Within r2SCAN meta-GGA, TaMoN (space group R3m) is found to have an atomic volume of 13 Å³/atom. Experimentally, TaMoN (P4/nmm) has a volume of 12.34 Å³/atom (diffraction).
Within r2SCAN+rVV10+SOC, the (110) surface of TiNb4Mo5 (space group P4/mmm) (6.8 Å film) is found to have a work function φ of 4.7 eV.
Within HSE06 hybrid DFT, a (001) film of Y2O3 (about 13 Å thick) is found to have a calculated smallest valence-to-conduction band gap at the same k-point of 3.583 eV.
Within HSE06 hybrid DFT, RaCd$_2$As$_2$ (space group P-3m1, No. 164) is found to have a formation energy per atom of -0.7 eV atom⁻¹.
Si$_{Al}$ in Y$_3$RhIn$_2$Al$_3$ (space group P31m, No. 157) (1 of 9 replaced) was studied in HSE06 hybrid DFT, where its electronic DOS in a window of about ±0.4 eV centered on the Fermi energy equals 0.274 states/eV per atom.
Within DD-r2SCANH, Zr$_{i}^{×}$ in ordered Hf$_{0.5}$Zr$_{0.25}$Ti$_{0.25}$O$_2$ (space group P-42m, No. 111) (24-atom supercell) is found to have a calculated max. energy gap near E$_F$ of 3.079 eV and a calculated energy gap between occupied and unoccupied states of 2.310 eV.
V$_{Hf}^{×}$ in HfZr$_3$N (space group Pm-3m, No. 221) (40-atom supercell) was studied in DFT (PBEsol), where its electronic DOS in a window of about ±0.4 eV centered on the Fermi energy equals 0.827 states/eV per atom.
V$_{Ga}^{×}$ (next to 2 Ca, 8 Ga and 2 Ni) in CaNiGa$_4$ (space group Pmma, No. 51) (24-atom supercell) was studied in r2SCAN meta-GGA, where its electronic DOS in a window of about ±0.4 eV centered on the Fermi energy equals 0.245 states/eV per atom.
TaVFe (space group P4/nbm) was studied in r2SCAN meta-GGA, where its ρ equals 11.29 g/cm3, its average nearest-neighbor distance equals 2.463 Å, its cell length a equals 5.836 Å, its unit cell dimension c equals 9.935 Å and its mean interatomic distance between iron and its 10 nearest neighbouring atoms equals 2.507 Å.
Within DFT (PBEsol), Co$_{Hf}^{×}$ (site 2 of 2) in ordered Hf$_{0.75}$Zr$_{0.25}$Co (space group R-3m, No. 166) (32-atom supercell) is found to have an electronic DOS in a window of about ±0.4 eV centered on the Fermi energy of 0.885 states/eV per atom, a spin polarization P close to the Fermi level of -2.73 %, a net μ$_{spin}$ per cell of 6.075 Bohr magnetons and a maximum local spin moment of 0.759 Bohr magnetons.
Ir$_2$Cu$_3$Al$_3$ (space group P3m1, No. 156) was studied in vdW-DF-C09, where its electronic DOS in a window of about ±0.4 eV centered on the Fermi energy equals 0.364 states/eV per atom.
ordered Ta$_{0.875}$Nb$_{0.125}$ (space group I4/mmm, No. 139) was studied in r2SCAN meta-GGA, where its cell length a equals 4.673 Å, its unit cell dimension c equals 13.21 Å, its ρ equals 15.65 g/cm3, its average nearest-neighbor distance equals 2.854 Å and its minimum nearest-neighbour distance equals 2.852 Å.
Within r2SCAN+D3(BJ), P$_{S}$ (site 3 of 6) in Sb$_3$AsS$_6$ (space group P2$_1$/m, No. 11) (1 of 24 replaced) is found to have a cell length a of 11.51 Å, a lattice parameter b of 3.719 Å, a unit cell dimension c of 12.09 Å, a mean separation between the doped site and its nearest neighbour (NN) of 2.581 Å and a per-atom volume change ΔV/V$_0$ of 1.318 %.
Within MACE-MPA-0 (machine-learned potential), Y$_{Ca}$ in ordered Ba$_{0.5}$Ca$_{0.5}$S (space group P6$_3$/mmc, No. 194) (1 of 8 replaced) is found to have a ΔE$_{sub}$ of -0.3 eV.
The (110) surface of Pd2AgSb (space group Fm-3m) (9.1 Å film) was studied in DFT (PBEsol) (remark: doubtful), where its electronic DOS in a window of about ±0.2 eV centered on the Fermi energy equals 0.501 states/eV per atom.
Within r2SCAN meta-GGA, the (110) surface of Cu2CdSiS2Te2 (space group Fmm2) (5.8 Å film) is found to have an electron affinity of 4.7 eV.